First-principles data

* AgScP$_2$S$_6$ [P$\bar{3}$1c]: PBE cell volume per atom 25.2 Å3/atom; vs experiment: volume = 21.28 Å³/atom (diffraction)
* K$_2$YGaTe$_4$ [P$\bar{1}$]: r²SCAN cell volume per atom 36.3 Å3/atom